Simulation summary

Q: What does the static χ⁽²⁾, static, by perturbation theory give for Sr3AlHO4 (I4/mcm)?
A: The static d for like polarisations in the best direction is 0.00 pm/V and the powder's static d is 0.00 pm/V.

Task: estimate the r2SCAN+rVV10 result for Ba5Te4I4Cl2 (P4/n).
Answer: volume 37.8 Å³ per atom

Task: estimate the r²SCAN result for BeSnF4 (P21/m).
Answer: net magnetic moment 0.00 μB per atom

Q: What does HSE06 give for cubic dimagnesium silicide?
A: The calculated least direct gap is 2.54 eV, the density is 2.00 g/cm³ and the energy above competing phases is -67 meV/atom.
When Mg2Si (Fm-3m) is measured, the smallest direct gap is 2.27 eV (antifluorite, E0 transition at k = 0, tentative assignment, electroreflectance) and the density is 1.95 g/cm³.

Task: estimate the linear response in r2SCAN result for AuCu3-type YSn3 (Pm-3m).
Answer: electron-phonon coupling λ 1.30

Task: estimate the an independent-particle absorption spectrum with spin-orbit coupling (PBE, with HSE06's shift) result for stannous chlorofluoride (Pnma) (gap: HSE06, wavelength: 532, thickness: 500).
Answer: Abbe number with spin-orbit coupling 20.0

Task: estimate the r²SCAN result for cesium palladium fluoride (Cs2PdF6) (Fm-3m).
Answer: highest vibration at Γ, without the longitudinal shift 587 cm⁻¹, frequency of the strongest infrared line 587 cm⁻¹, share of the strongest infrared line in the strength of all 77 %, strength of the strongest infrared line 803 km/mol per formula unit and strength per volume of all the infrared lines 5.69 km/mol per Å³

Task: estimate the r²SCAN result for LuYTl2 (Fm-3m).
Answer: density 10.63 g/cm³, cohesive energy 3.54 eV/atom and states at Fermi level 0.687 per eV per atom

Q: What does HSE06 give for lithium cadmium borate (P-6)?
A: The calculated band gap is 3.88 eV.

Q: What does r²SCAN give for barium europium sulfide (Ba2EuS7) (C2)?
A: The volume is 26.1 Å³ per atom.

Task: estimate the r2SCAN+rVV10 result for MgAl2S4 (P63mc).
Answer: density-of-states mass of the electrons 1.44 mₑ, electron mass in the lightest direction 0.36 mₑ, electron mass in the heaviest direction 1.55 mₑ, electrons' distance to the next band at their edge 0.08 eV, density-of-states mass of the holes 5.35 mₑ and hole mass in the lightest direction 1.58 mₑ

Task: estimate the r²SCAN result for ZCTC (P-1) (remark: without LO-TO splitting).
Answer: highest zone-center phonon frequency 2170 cm⁻¹

Q: What does r²SCAN give for yttrium nickel boride (YNiB2) (Pnma)?
A: The net magnetic moment is 0.00 μB per atom.

Q: What does r²SCAN give for intermetallic Y2ReRu3 (P63/mmc)?
A: The volume is 17.8 Å³ per atom.

Q: What does HSE06 give for Sn2SeCl2 (P-3m1)?
A: The calculated band gap is 1.50 eV.

Task: estimate the r²SCAN result for LuTi2O5Br (Cm).
Answer: formation energy -3.24 eV per atom

Q: What does r2SCAN+rVV10 give for magnesium gallium arsenide (Mg3Ga2As4) (C2)?
A: The density-of-states mass of the electrons is 0.18 mₑ, the electron mass in the lightest direction is 0.13 mₑ, the electron mass in the heaviest direction is 0.26 mₑ, the electrons' distance to the next band at their edge is 0.42 eV, the density-of-states mass of the holes is 1.29 mₑ and the hole mass in the lightest direction is 0.39 mₑ.

Q: What does r2SCAN+rVV10 give for barium dihydride (Pnma)?
A: The mean electron effective mass is 0.64 electron masses.

Q: What does r²SCAN give for BaSrGeO4 (Pnma)?
A: The volume is 15.7 Å³ per atom.

Task: estimate the r²SCAN result for magnesium palladium zinc germanide (MgPdZnGe) (F-43m).
Answer: volume 15.8 Å³ per atom

Q: What does HSE06 give for lithium lead bismuth oxide (LiPb3BiO5) (Cm)?
A: The electronic permittivity is 4.42, the lowest optical vibration at Γ is -75 cm⁻¹ and the highest vibration at Γ, with the longitudinal shift is 708 cm⁻¹.

Task: estimate the HSE06 result for Ca3AsN (P63/mmc).
Answer: calculated band gap 1.19 eV

Q: What does HSE06 give for caesium hexafluorogermanate (Fm-3m) (remark: without LO-TO splitting)?
A: The highest zone-center phonon frequency is 604 cm⁻¹.
Measurements on it find a highest zone-centre phonon of 614 cm⁻¹ (powder, Raman).

Q: What does r2SCAN+rVV10 give for cesium lithium yttrium bromide (Fm-3m)?
A: The lowest optical vibration at Γ is 22 cm⁻¹ and the highest vibration at Γ, with the longitudinal shift is 248 cm⁻¹.